First-principles data

Q: What does r2SCAN meta-GGA give for a (11-20)-oriented surface of MnFe2Co in P-6m2 (t_film = 4.9 Å)?
A: The magnetic moment is 2.94 μB per atom.

Task: estimate the DFT (PBEsol) result for a (001)-oriented surface of Fe in Fm-3m (t_film = 10.2 Å) (remark: doubtful).
Answer: magnetic moment 1.77 μB per atom

Q: What does r2SCAN meta-GGA give for a thin (001)-oriented layer of ErTiGe (approximately 8 Å thick, with La on the outermost Er sites)?
A: The magnetic moment is 0.24 μB per atom.

Q: What does r2SCAN meta-GGA give for a (110)-oriented surface of CrRh2Te4 in C2/m (t_film = 3.8 Å)?
A: The magnetic moment is 0.54 μB per atom.

Q: What does DFT (PBEsol) give for Mg4Co3IrSn4 in I-42m?
A: The magnetic moment is 0.04 μB per atom.

Task: estimate the r2SCAN meta-GGA result for PrCu2Ge2 in I4/mmm.
Answer: magnetic moment 0.46 μB per atom

Q: What does DFT (PBEsol) give for Ir2CoPt in P4mm (remark: doubtful)?
A: The magnetic moment is 0.34 μB per atom.

Task: estimate the DFT (PBEsol) result for a (001)-oriented surface of Cs4RuO4 in I4/m (t_film = 8.8 Å) (remark: not the ground state).
Answer: magnetic moment 0.22 μB per atom

Task: estimate the v2-sregTM result for a (100)-oriented surface of GdRuSi in P4/nmm (t_film = 4.2 Å).
Answer: magnetic moment 2.42 μB per atom

Task: estimate the DFT (PBEsol) result for FeAu2Zn in Fm-3m.
Answer: magnetic moment 0.73 μB per atom

Task: estimate the r2SCAN+rVV10 result for the (110) surface of MoMnAs in F-43m (9.9 Å film) (remark: doubtful).
Answer: magnetic moment 0.27 μB per atom

Task: estimate the HSE06 hybrid DFT result for Fe4CoPt3 in I4/mmm (remark: doubtful: the cells may be in different spin or electronic states, so their differences needn't come from the stated change).
Answer: magnetic moment 2.08 μB per atom

Q: What does DFT (PBEsol) give for LaCeCuO4 in Cmcm?
A: The magnetic moment is 0.07 μB per atom.

Q: What does DFT (PBEsol) give for a (11-20)-oriented surface of Nb2V2CN3 in P3m1 (t_film = 7.2 Å)?
A: The magnetic moment is 0.22 μB per atom.

Q: What does HSE06 hybrid DFT give for a (100)-oriented surface of Cs2NiBr5 in I4mm (t_film = 15.0 Å)?
A: The magnetic moment is 0.12 μB per atom.

Task: estimate the DFT (PBEsol) result for the (110) surface of Co5Si in P4/mmm (3.6 Å film).
Answer: magnetic moment 1.12 μB per atom

Task: estimate the HISS result for a (001)-oriented surface of MnNi5Zn6 in Immm (t_film = 16.9 Å).
Answer: magnetic moment 0.32 μB per atom

Task: estimate the r2SCAN+SOC result for a (10-10)-oriented surface of MoCo5 in P-62m (t_film = 7.5 Å).
Answer: magnetic moment 1.30 μB per atom

Task: estimate the HISS result for Sr2MnReSi2 in P-4m2.
Answer: magnetic moment 0.62 μB per atom

Q: What does r2SCAN meta-GGA give for ErGa in Cmcm?
A: The magnetic moment is 1.61 μB per atom.

Task: estimate the HSE06 hybrid DFT result for a (010)-oriented surface of double perovskite La2NiTiO6 (t_film = 8.3 Å).
Answer: magnetic moment 0.20 μB per atom

Task: estimate the DFT-LDA result for a (010)-oriented surface of Ca2FeReO6 in P2_1/c (t_film = 11.1 Å) (remark: doubtful).
Answer: magnetic moment 0.30 μB per atom

Task: estimate the r2SCAN meta-GGA result for Sc5Co4Ga in P4/mmm (remark: doubtful).
Answer: magnetic moment 0.15 μB per atom

Q: What does HSE06 hybrid DFT give for a thin (11-20)-oriented layer of TaMo2C (~8 Å thick, indexed on the ordered crystal's axes, outermost Mo replaced by V)?
A: The magnetic moment is 0.28 μB per atom.

Q: What does DFT-LDA give for Fe3GeTe2 in P63/mmc?
A: The magnetic moment is 0.99 μB per atom.
Experimentally, Fe3GeTe2 (P63/mmc) has a saturation moment per atom of 0.7391 μB (2 K, vibrating-sample magnetometry).

Task: estimate the r2SCAN meta-GGA result for a (10-10)-oriented surface of HfMn2 in P6_3/mmc (t_film = 12.6 Å) (remark: doubtful: the cell isn't fully relaxed).
Answer: magnetic moment 0.75 μB per atom

Task: estimate the DFT (PBEsol) result for Mn3CrPt12 in Im-3m.
Answer: magnetic moment 0.94 μB per atom

Task: estimate the HSE06 hybrid DFT result for a thin (110)-oriented layer of IrCo2Al (approximately 7 Å thick, with Ag on the outermost Al sites).
Answer: magnetic moment 1.16 μB per atom

Task: estimate the HSE06 hybrid DFT result for Pt5NiCu4 in P4/mmm.
Answer: magnetic moment 0.15 μB per atom

Task: estimate the AM05 result for TiCrP8 in C2.
Answer: magnetic moment 0.05 μB per atom

Task: estimate the DFT (PBEsol) result for a (11-20)-oriented surface of PdNi3 in R-3m (t_film = 5.1 Å).
Answer: magnetic moment 0.63 μB per atom

Task: estimate the DFT (PBEsol) result for a thin (100)-oriented layer of Ru2Co3 (parent-cubic {211} orientation, with a thickness of about 11 Å) (remark: doubtful).
Answer: magnetic moment 0.45 μB per atom